DFT results

Within rev-vdW-DF2, MgGeTi2O6 (R3) is found to have a mean atomic volume of 11.1 Å3/atom.
SnSi4C5 (P3m1) (+2% uniaxial strain parallel to [0001]) was studied in GFN1-xTB (tight binding), where its calculated band gap equals 1.69 eV.
YGaAl2N4 (P3m1) (-2% uniaxial strain along [0001]) was studied in GW (G0W0@PBE), where its calculated band gap equals 3.05 eV.
In3AlSb4 (Pmm2) (-0.75% equibiaxial strain in (100)) was studied in SevenNet-0 (machine-learned potential), where its mean atomic volume equals 34.7 Å3/atom.
YNbC2 (R-3m) was studied in r2SCAN+SOC, where its density of states at the Fermi level equals 0.150 states/eV per atom.
Within PBE+D3(BJ), brucite MgH2O2 (+6.75% shear, axes [0001] and [1-100]) is found to have a ⟨dNN⟩ of 1.195 Å, a minimum first-shell coordination distance d_min of Mg of 2.090 Å and a maximum first-shell Mg–neighbour separation r_max of 2.103 Å.
Within DFT (PBEsol), La2TaNbO8 (P2) is found to have an orientationally averaged effective hole mass (harmonic average) of 1.870 mₑ.
Within DFT (PBEsol), ZrPbS (P4/nmm) (under an applied pressure of 1 GPa) (remark: doubtful) is found to have a density of states at the Fermi level of 0.370 states/eV per atom.
Within optB86b-vdW, a sheet of WMoS2Se2 is found to have a calculated minimum direct energy gap of 1.490 eV.
MgZnO2 (Pmn21) was studied in DFT (PBEsol), where its mean atomic volume equals 11.9 Å3/atom.
Within DFT (PBE), Hf2TaS5Se (P3m1) (+3% uniaxial strain parallel to [1-100]) is found to have a calculated band gap of 0.00 eV.
RuCuAl (F-43m) (-3% biaxial strain in the (111) plane) was studied in DFT (PBE) (remark: without LO-TO splitting), where its highest Γ-point phonon frequency equals 285 cm-1.
Within RPBE, TiMoN (I-4m2) is found to have a calculated band gap of 0.00 eV.
Within DFT (PBE), Cs2Sn2Br3I3 (Pmmm) (+1.5% biaxial strain in the (001) plane) is found to have a calculated band gap of 0.57 eV. As measured, unstrained Cs2Sn2Br3I3 (alloy, Pm-3m) has a band gap of 1.56 eV (diffuse reflectance).
Within PBE+U, Li2Mn2Al2O7 (P-31c) is found to have a highest spin magnetic moment among all atomic sites of 3.930 μ_B.
Within DFT (LDA), Al4HfZrC5 (R3m) (-1% equibiaxial strain in (11-20)) is found to have a DOS near EF (about ±0.4 eV) of 0.157 states/eV per atom.
Within DFT (PBEsol), Sn3S2Se (P-3m1) (in the unit cell of Pb3S2Se) is found to have a bulk modulus K of 42 GPa.
Within DFT (r2SCAN), double perovskite La2CrFeO6 (R-3) (remark: doubtful: it includes the strain energy of another functional's geometry) is found to have a heat of formation of -3.01 eV per atom.
Within HSE06@PBE, LaLuO3 (P3m1) is found to have a calculated minimum direct energy gap of 6.070 eV. Experimentally, LaLuO3 (perovskite, Pnma) has an optical gap of 5.6 eV.
La2TiBiO6 (P4/mmm) (under an applied pressure of 5 GPa) was studied in r2SCAN+rVV10, where its density of states at the Fermi level equals 0.435 states/eV per atom.
SrCaC2O6 (Pmc21) (+1.5% biaxial strain in the (001) plane) was studied in DFT (r2SCAN), where its a equals 5.342 Å, its unit-cell edge length b equals 6.503 Å, its cell parameter along the c axis equals 7.215 Å, its calculated density equals 3.282 g/cm^3, its ⟨dNN⟩ equals 1.523 Å and its minimum first-shell coordination distance d_min of Sr equals 2.552 Å. In the lab, SrCaC2O6 (Pmc21) shows a = 5.214, b = 6.43, c = 7.301 Å (diffraction, on the paper's own axes).
rock-salt MgSe (Fm-3m) was studied in DFT (PBEsol), where its mean atomic volume equals 20.2 Å3/atom.
LaCN2Cl (P21/m) (+1.5% equibiaxial strain in (001)) was studied in DFT (PBE), where its calculated minimum direct energy gap equals 3.583 eV.
Li3PSeS3 (Aem2) was studied in DFT (PBE), where its calculated density equals 2.277 g/cm^3, its ⟨dNN⟩ equals 2.230 Å, its a equals 8.049 Å, its unit-cell edge length b equals 8.022 Å and its cell parameter along the c axis equals 10.25 Å.